Simulation summary

ordered HfSe₁.₇₅Te₀.₂₅ [P3m1], I substitutional on Se (I_{Se}) (site 4 of 7), 1 out of 21 by rev-vdW-DF2 -> density of states within about 0.4 eV of the Fermi level 0.250 states/eV per atom
SrRhZn [P4/nmm], (1 0 0) surface, 6.7 Å thick by AM05 -> density of states within about 0.2 eV of the Fermi level 0.376 states/eV per atom
MgCr₅S₈ [I4̄m2], neutral interstitial Mg (Mgᵢ), 28-site supercell, all Δμ = 0 relative to the elemental phases by TM (remark: doubtful: it includes the strain energy of another functional's geometry) -> defect formation energy -1.18 eV
double perovskite MgLa₂ZrO₆, (0 1 0) surface, 8.6 Å thick by r2SCAN+D3(BJ) -> electron affinity 1.93 eV
BaBF5 [Amm2] by hybrid DFT (HSE06) -> computed band gap 9.22 eV
AuAg₅ [P4/mmm], (1 1 0) surface, 4.1 Å thick by r2SCAN+SOC (remark: doubtful: it includes the strain energy of another functional's geometry) -> surface energy 1.06 J/m2
ordered In₀.₈Ga₀.₂N [Imm2] by HSEsol -> computed band gap 0.75 eV; vs measured: In0.8Ga0.2N (alloy, P63mc): band gap 0.98 eV (film, 10 K, photoluminescence)
HfNiGe [Pnma], (1 0 0) surface, 6.4 Å thick by r2SCAN+rVV10 (remark: doubtful: it includes the strain energy of another functional's geometry) -> surface energy 2.61 J/m2